When orthorhombic GdCoIr2B2 (space group #65) is calculated with r²SCAN, from the elastic constants, the vL (polycrystal) is 5.60 km/s, the vt (polycrystal) is 3.22 km/s and the Debye temperature θD calculated from elastic constants is 458 K.
Experiment gives Cu2ZnGeS4 (I-42m) a Debye temperature of 340 K (polycrystal, from elastic constants, from ultrasonic pulse-echo speeds of sound). We ran r²SCAN, from the elastic constants on tetragonal Cu2ZnGeS4 (space group #112) and found that its vL (polycrystal) is 5.49 km/s, its vt (polycrystal) is 2.91 km/s and its Debye temperature θD calculated from elastic constants is 362 K.
We ran r²SCAN, from the elastic constants on tetragonal Cu2ZnTiS4 (space group #82) and found that its vL (polycrystal) is 5.36 km/s, its vt (polycrystal) is 2.47 km/s and its Debye temperature θD calculated from elastic constants is 309 K.
When rhombohedral RbAgBi2Se4 (space group #166) is calculated with r²SCAN+rVV10, from the elastic constants, the vL (polycrystal) is 3.21 km/s, the vt (polycrystal) is 1.54 km/s and the Debye temperature θD calculated from elastic constants is 170 K.
When trigonal YAlWO6 (space group #149) is calculated with r²SCAN, from the elastic constants, the vL (polycrystal) is 6.68 km/s, the vt (polycrystal) is 3.59 km/s and the Debye temperature θD calculated from elastic constants is 518 K.
When orthorhombic HfNiBe (space group #62) is calculated with r²SCAN, from the elastic constants, the vL (polycrystal) is 4.91 km/s, the vt (polycrystal) is 2.63 km/s and the Debye temperature θD calculated from elastic constants is 368 K.
We ran r²SCAN, from the elastic constants on cubic Cs4BaU3O12 (space group #204) and found that its vL (polycrystal) is 4.27 km/s, its vt (polycrystal) is 2.57 km/s and its Debye temperature θD calculated from elastic constants is 318 K.
We ran PBE, from the elastic constants on NaLiAu2P2 (space group P-3m1) and found that its vL (polycrystal) is 3.21 km/s, its vt (polycrystal) is 1.50 km/s and its Debye temperature θD calculated from elastic constants is 170 K.
We ran r²SCAN+rVV10, from the elastic constants on orthorhombic CsKSr2Cl6 (space group #71) and found that its vL (polycrystal) is 3.65 km/s, its vt (polycrystal) is 1.82 km/s and its Debye temperature θD calculated from elastic constants is 186 K.
When trigonal RbAl2NbO6 (space group #162) is calculated with r²SCAN+rVV10, from the elastic constants, the vL (polycrystal) is 5.44 km/s, the vt (polycrystal) is 2.83 km/s and the Debye temperature θD calculated from elastic constants is 224 K.
As measured, LaCu5 (P6/mmm) has a Debye temperature of 258.9 K (Haucke compound, polycrystal, calorimetric, low-temperature calorimetry). We ran r²SCAN, from the elastic constants on CaCu5-type LaCu5 and found that its vL (polycrystal) is 4.28 km/s, its vt (polycrystal) is 1.95 km/s and its Debye temperature θD calculated from elastic constants is 262 K.
We ran r²SCAN, from the elastic constants on monoclinic Sr2ZnTeO6 (space group #14) and found that its vL (polycrystal) is 5.86 km/s, its vt (polycrystal) is 2.96 km/s and its Debye temperature θD calculated from elastic constants is 419 K.